## tetragonal Ta2CoCu [P4/mmm, No. 123]
r2SCAN results
volume per atom: 14.2 Å^3/atom

## rhombohedral PbSnO3 [R3m, No. 160]
WC results
volume per atom: 14.1 Å^3/atom
experiment: PbSnO3 (Fd-3m): volume = 15.39 Å³/atom (diffraction)

## orthorhombic ordered Sn0.5Ge0.5Pb7 [Amm2, No. 38]
PBE results
volume per atom: 42.0 Å^3/atom

## monoclinic YScIn2N4 [C2/m, No. 12]
SevenNet-l3i5 (machine-learned potential) results
volume per atom: 13.1 Å^3/atom